Calculated properties

ordered Hf0.5Zr0.5In3 (space group #107) / PBEsol / average volume per atom: 22 Å³/atom
vacancy-ordered double perovskite K2PtBr6 (space group Fm-3m) / PBE / average volume per atom: 33 Å³/atom; vs observed: volume = 30.80 Å³/atom (diffraction)
NiCd4 (space group #139) / PBE / average volume per atom: 23 Å³/atom
PbHg2ZnTe4 (space group #38) / PBEsol / average volume per atom: 36 Å³/atom
Mo3Pd (space group #221) / PBEsol / average volume per atom: 15 Å³/atom
ordered CdTe0.25S0.75 (space group #215), uniaxial strain ε = +0.8% along [111] / PET-MAD-S 1.6+D3(BJ) (machine-learned potential) / average volume per atom: 27 Å³/atom
MnCoNi6 (space group P4/mmm), -1.5% uniaxial strain along [001] / MEAM (force field) / average volume per atom: 11 Å³/atom
KTlTeCl6 (space group #131), at 3 gigapascals / LDA / average volume per atom: 24 Å³/atom
Zn2SSe (space group P3m1), +1% biaxial strain in the (0001) plane / r2SCAN / average volume per atom: 21 Å³/atom
FeCoB (space group Ima2) / PET-OMat-S (machine-learned potential) / average volume per atom: 9 Å³/atom
In3GaTe4 (space group I-42m) / PET-MAD-S 1.6 (machine-learned potential) / average volume per atom: 32 Å³/atom
LuAl3O6 (space group R3) / PBEsol / average volume per atom: 9 Å³/atom